At the r2SCAN+rVV10 level, GeRb$_3$Se$_3$ (C2/c, #15) shows a ΔH$_f$ of -1.17 eV atom⁻¹.
According to HSE06 hybrid DFT, Li2Cu2ZrSe4 (C2/m) has a calculated electronic band gap of 0.54 eV.
At the r2SCAN+rVV10 level, the (100) surface of SbSc$_3$Te$_2$ (Cmcm, #63) shows a surface energy of 0.88 J/m^2.
According to r2SCAN+rVV10, Ge$_3$O$_9$Sb$_2$ (P6$_3$/m, #176) (remark: without LO-TO splitting) has a highest phonon wavenumber at q = 0 (without LO–TO splitting) of 909 cm^-1.
According to r2SCAN+rVV10, AlCaGaSe$_4$ (P4/nbm, #125) has a ΔH$_f$ of -1.27 eV atom⁻¹.
According to r2SCAN meta-GGA, the (001) surface of BCo$_2$Fe (Pnma, #62) has a surface energy of 2.66 J/m^2.
At the r2SCAN meta-GGA level, the (105) surface of Mg4MnO5 (Immm) shows a surface energy of 1.00 J/m^2.
According to r2SCAN meta-GGA, LiHf2N3 (Immm) has a shear modulus of elasticity of 140 GPa and a Young's modulus of 340 GPa.
At the r2SCAN+rVV10 level, Ho3CrO6 (R-3) (remark: 4f moments left out; the magnetic order is undecided) shows a magnetization M of 0.00 Bohr magnetons per atom.
According to r2SCAN+U, CaMnNaO$_4$ (Cmcm, #63) has a V/N of 13.6 Å^3/atom.
According to r2SCAN+rVV10, LaPdIn4 (Cmcm) has a compression modulus of 75 GPa.
According to HSE06 hybrid DFT, Sc2GeS (I41/amd) has a calculated electronic band gap of 0.00 eV.
According to the study of doping limits (r2SCAN, against HSE06's band edges), Ge$_2$N$_6$Sr$_5$ (C2/c, #15) has an E$_{CBM}$ − E$_{pin}$ for n-type doping of -0.37 eV, a VBM-referenced Fermi energy at the hole-doping limit of 0.93 eV and a higher of the two doping limits, each measured into the gap from its band edge of 0.93 eV.
According to r2SCAN meta-GGA, interstitial He (He$_{i}$) in La$_3$PbSn$_6$ (Cmmm, #65) has a binding energy for single-He insertion of -1.29 eV, a V(host + one He atom) − V(host) of 9.5 Å^3 and a Δμ$_{tot}$ of the cell upon incorporation of a single He atom of 0.00 μ_B.
According to r2SCAN+rVV10, Ge5TeSe4 (C2/m) (no spin) has a ΔH$_f$ of -0.20 eV atom⁻¹.
According to the study of a defect (r2SCAN, against HSE06's band edges), interstitial Zn (Zn$_{i}$) in lead disulfide (I4/mcm, #140) has a mid-gap defect formation energy in the most favourable chemical-potential limit of 2.40 eV and an interstitial E$_f$ at E$_F$ = E$_g$/2 (elemental chemical potential) of 0.44 eV.
At the r2SCANh level, Al$_7$HfInLa$_7$O$_{24}$ (Cm, #8) shows a magnetization M of 0.00 Bohr magnetons per atom.
At the r2SCAN meta-GGA level, La$_2$RhZn (Amm2, #38) shows a ΔH$_f$ of -0.54 eV atom⁻¹.
At the r2SCAN meta-GGA level, Cu2MnGeSe4 (Pmn21) shows a largest local moment of 4.25 μ_B, a saturation magnetisation μ_0M_s of 0.00 T and an energy gain of the FM state over the most stable alternative spin configuration of -8 meV per magnetic atom.
According to r2SCAN meta-GGA, interstitial C in TiPtSi (Pnma) has a binding energy for single-C insertion of -2.12 eV, a V(host + one C atom) − V(host) of 5.8 Å^3 and a Δμ$_{tot}$ of the cell upon incorporation of a single C atom of 0.00 μ_B.
According to r2SCAN meta-GGA, the (102) surface of CuHgTe$_2$ (I-42d, #122) (remark: on (102), next to Te) has a r2SCAN activation energy for H$_2$ dissociation from the gas phase of 0.831 eV, a r²SCAN transition state energy for dissociative chemisorption of H$_2$ of 0.83 eV and a r2SCAN dissociative adsorption energy of H$_2$ (adjacent fragments) of 0.08 eV.
At the r2SCAN meta-GGA level, the (110) surface of B20 manganese monogermanide shows a work function φ of 4.68 eV.
At the r2SCAN+rVV10 level, In$_2$Te$_6$Zn$_3$ (C2, #5) shows a magnetization M of 0.00 Bohr magnetons per atom.
According to r2SCAN meta-GGA, BeAl2O4 (Pnma) has an ionisation energy of a hydrogen-like donor of 103.6 meV, an effective Bohr radius of a hydrogenic donor of 7.9 Å and a static dielectric constant for point-charge screening of 8.8.
According to DFT (PBEsol), Al$_3$Hf$_5$N (P6$_3$/mcm, #193) has a magnetization M of 0.00 Bohr magnetons per atom.
At the DD-RSH-CAM level, Al3O3N (R-3m) shows a calculated electronic band gap of 7.31 eV.
According to r2SCAN+rVV10, Ag$_9$La$_{11}$Ni$_4$ (Cmmm, #65) has a ΔH$_f$ of -0.26 eV atom⁻¹.
According to r2SCAN meta-GGA, Ba$_2$NdO$_6$Sb (R-3, #148) has a D$_{calc}$ of 6.68 g/cm^3 and an energy relative to the most stable decomposition products of -89 meV/atom.
At the r2SCANh level, N$_5$OZr$_6$ (C2/m, #12) shows a magnetization M of 0.00 Bohr magnetons per atom.
At the r2SCAN meta-GGA level, the (210) surface of O$_{10}$Sn$_4$Ti (P-42$_1$m, #113) shows a surface energy of 1.50 J/m^2.
At the QSGW with the vertex level, half-Heusler yttrium platinum antimonide shows a quasiparticle band gap from QSGW including vertex corrections of 0.72 eV and a vertex-corrected QSGW direct band gap of 0.72 eV. As measured, it has a band gap of 0.16 eV (high-temperature resistivity).
At the HSE06 hybrid DFT level, AgK$_5$O$_2$Se (P4/mmm, #123) shows a calculated electronic band gap of 2.83 eV.